Simulation summary

| Formula | Symmetry | System | Method | Remark | Result | lab value |
|---|---|---|---|---|---|---|
| NaScAg2Cl6 | R3 | - | optPBE-vdW | doubtful | computed minimum direct band gap 3.151 eV | - |
| Bi2Te3O10 | C2/c | -2.25% biaxial strain in the (001) plane | r2SCAN meta-GGA | - | computed minimum direct band gap 3.066 eV | - |
| CuAlTe2 | I-42d | -0.75% uniaxial strain along [001] | B3LYP | - | computed minimum direct band gap 2.523 eV | unstrained CuAlTe2 (chalcopyrite, I-42d): band gap = 2.06 eV (300 K) |
| triclinic Ca4TiN4 | P-1, triclinic | - | HSE06 hybrid DFT | - | computed minimum direct band gap 2.621 eV | - |
| cubic strontium monoxide | Pm-3m, cubic | at 15 GPa | r2SCANh | - | computed minimum direct band gap 4.052 eV | SrO (NaCl type, Fm-3m) at ambient pressure: smallest direct gap = 5.79 eV (single crystal, 2 K, direct gap at X point) |
| SnInSbTe4 | - | two-dimensional crystal | DFT (PBEsol) | - | computed minimum direct band gap 0.661 eV | - |
| monoclinic PbMgAsO4F | C2/c, monoclinic | - | DFT (PBEsol) | - | computed minimum direct band gap 3.430 eV | - |
| triclinic C16H10ZnN4O2 | P-1, triclinic | - | HSE06+D3(BJ) | - | computed minimum direct band gap 3.482 eV; orientationally averaged effective hole mass (harmonic average) 2.423 m₀ | - |
| tetragonal SiSn | I-4, tetragonal | -1.6% biaxial strain in the (001) plane | HSE06 hybrid DFT | - | computed minimum direct band gap 1.403 eV; elastic strain energy 5.099 meV per atom; average in-plane stress (tensile positive) -1.966 GPa | - |
| monoclinic Cu2GeS3 | Cc | +2.25% shear strain between [001] and [010] | vdW-DF-cx | - | computed minimum direct band gap 0.400 eV | unstrained Cu2GeS3 (Cc): band gap = 1.59 eV (exciton photoluminescence) |
| Mg2Hg2SSe3 | P3m1 | on the lattice of Mg2Cd2SSe3 | HSE06 hybrid DFT | - | computed minimum direct band gap 1.039 eV; arithmetic mean of the Voigt and Reuss shear moduli 16.67 GPa; aggregate Young's modulus Y (VRH) 45.36 GPa; elastic stiffness c11 78.25 GPa; elastic stiffness c12 46.45 GPa; elastic stiffness c13 38.23 GPa | - |
| cubic CaLa2O4 | Fd-3m, cubic | - | MN15 | - | computed minimum direct band gap 6.725 eV | - |
| trigonal HfSn2PtSe8 | P3m1, trigonal | - | LDA+SOC | doubtful: the gap is so narrow that the bands may be crossed or inverted | computed minimum direct band gap 0.867 eV | - |
| monoclinic Ca4H6BrCl | C2/m, monoclinic | -3% uniaxial strain along [010] | r2SCAN meta-GGA | - | computed minimum direct band gap 2.360 eV | - |
| tetragonal Ca3Ga2O6 | I4/mmm, tetragonal | - | DD-RSH-CAM | - | computed minimum direct band gap 5.546 eV; optical transition energy (median) 12.02 eV | - |
| monoclinic Pb3SnS4 | C2/c, monoclinic | - | r2SCAN meta-GGA | - | computed minimum direct band gap 0.351 eV | - |
| M'-yttrium orthotantalate | P2/c, monoclinic | +1.2% shear strain between [100] and [010] | GLLB-SC | - | computed minimum direct band gap 7.136 eV | unstrained YTaO4 (C2/c): optical gap = 5.0 eV (single crystal, absorption edge from Tauc plots of polarized transmittance) |
| BeCd2SSe2 | Imm2 | - | PBEsol+D3(BJ) | - | computed minimum direct band gap 1.022 eV | - |
| rhombohedral K2ScTlCl6 | R3, rhombohedral | - | r2SCANh | - | computed minimum direct band gap 4.731 eV | - |
| triclinic C17H15NO4 | P1, triclinic | - | HSE06+D3 | - | computed minimum direct band gap 3.647 eV | - |
| monoclinic ZnIn2SnN4 | Pm, monoclinic | on the lattice of ZnGa2SnN4 | HSE06 hybrid DFT | - | computed minimum direct band gap 1.053 eV | - |
| orthorhombic SnSi5 | C222, orthorhombic | - | PBEsol0 | - | computed minimum direct band gap 1.538 eV | - |
| monoclinic lanthanum zirconium oxide | C2/m, monoclinic | -1.5% biaxial strain in the (001) plane | r2SCAN meta-GGA | - | computed minimum direct band gap 4.755 eV | - |
| Ga4PAsSb2 | Amm2 | at 0.5 GPa | sX-LDA | - | computed minimum direct band gap 0.378 eV; optical transition energy (median) 3.830 eV | - |
| monoclinic Al2SeS | P2/m, monoclinic | - | DFT-LDA | - | computed minimum direct band gap 1.754 eV | - |
| tetragonal W2SO5 | P4mm, tetragonal | - | r2SCAN meta-GGA | - | computed minimum direct band gap 0.934 eV | - |
| trigonal Hf2ZrS5Se | P3m1, trigonal | - | DFT-LDA | - | computed minimum direct band gap 0.991 eV | - |
| orthorhombic Ag2AsOF5 | Imm2, orthorhombic | +2% biaxial strain in the (001) plane | DFT (PBEsol) | - | computed minimum direct band gap 1.203 eV | - |
| rhombohedral Ge2BiNbO6 | R3, rhombohedral | on the lattice of Sn2BiNbO6 | rev-vdW-DF2 | - | computed minimum direct band gap 2.492 eV | - |
| trigonal Mg3Zn3Se5Te | P3m1, trigonal | - | PBEsol0 | - | computed minimum direct band gap 2.340 eV | - |
| rhombohedral Sr4N2HCl | R-3m, rhombohedral | - | GW (G0W0 from r2SCAN) | - | computed minimum direct band gap 2.944 eV | - |
| trigonal BaAgAlF6 | P312, trigonal | - | HSEsol | - | computed minimum direct band gap 4.964 eV; optical transition energy (median) 16.37 eV | - |